First-principles data

r2SCAN predicts that trigonal SrCd<sub>2</sub>O<sub>3</sub> in No. 164 has a theoretical E<sub>gap</sub> of 1.38 eV. PBEsol predicts that BaPdO3 in P63mc has a Voigt–Reuss–Hill shear modulus of 28.10 GPa, an aggregate Young's modulus Y (VRH) of 74.27 GPa, a C<sub>11</sub> of 118.9 GPa, a C<sub>12</sub> of 42.68 GPa and a C<sub>13</sub> of 27.72 GPa. LDA predicts that trigonal RbCsPtC<sub>2</sub> in No. 156 has a wavenumber of the lowest-lying optical phonon at the Brillouin zone centre (negative if imaginary) of 34.16 cm⁻¹. r2SCAN gives rhombohedral Pb<sub>3</sub>MgZnTe<sub>5</sub> in No. 160 a density of 7.288 g/cm³, a mean nearest-neighbour distance of 3.080 angstrom, an a-axis length of 4.406 angstrom, a lattice parameter c of 54.87 angstrom and a mean bond length between the Zn site and its 6 nearest neighbours of 2.958 angstrom. r2SCAN predicts that face-centered cubic silver (-1% uniaxial strain parallel to [110]) has a cell volume per atom of 17.2 A^3/atom. Experiment gives unstrained Ag (Fm-3m) a volume of 17.05 Å³/atom (293 K, diffraction). r2SCAN gives MgTiAg4 in Cmmm (remark: without LO-TO splitting) a maximum zone-center phonon frequency (no LO-TO splitting) of 251 cm⁻¹. HSE06 predicts that rhombohedral ordered Sn<sub>0.1</sub>Ge<sub>0.3</sub>Si<sub>0.6</sub> in No. 160 has an E<sub>f</sub> of 0.07 eV per atom. r2SCAN gives trigonal SrTa<sub>2</sub>O<sub>6</sub> (strontium metatantalate) in No. 162 a cell volume per atom of 14.4 A^3/atom. As measured, SrTa2O6 (Pnma) has a volume of 13.12 Å³/atom (diffraction). PBEsol predicts that monoclinic BiTeS in No. 12 (+2.4% uniaxial strain parallel to [010]) (remark: doubtful) has a first-shell S bond distance (max.) of 2.992 angstrom. HSE06 gives rhombohedral RbSbTe<sub>2</sub> in No. 166 a cell volume per atom of 37.3 A^3/atom. r2SCAN+SOC predicts that triclinic RbMgAsBr<sub>5</sub>Cl in No. 1 has an E<sub>mix</sub> (ref. RbMgAsCl<sub>6</sub> and RbMgAsBr<sub>6</sub>, both P312) of -0.682 meV per atom. SevenNet-0 (machine-learned potential) gives tetragonal Mg<sub>3</sub>GeS<sub>4</sub> in No. 121 (remark: doubtful: the cell is unstable against strain in DFT) a bulk modulus B of 44 GPa. r2SCAN+rVV10 predicts that monoclinic K2PbHfTe4 in #10 (under 1.5 GPa pressure) has a cell volume per atom of 33.0 A^3/atom. r2SCAN predicts that monoclinic Rb<sub>4</sub>AuHCl<sub>2</sub> in No. 10 has a cell volume per atom of 36.2 A^3/atom. optB86b-vdW predicts that CrFeCoGe in F-43m (remark: doubtful) has a cell volume per atom of 11.7 A^3/atom. HLE16 gives rhombohedral ZnZrF<sub>6</sub> (zinc hexafluorozirconate) in No. 148 (+0.8% uniaxial strain parallel to [0001]) a one-third of the trace of the high-frequency dielectric tensor of 1.925, a polarization-averaged long-wavelength refractive index of 1.387 and an extraordinary minus ordinary refractive index of 0.003.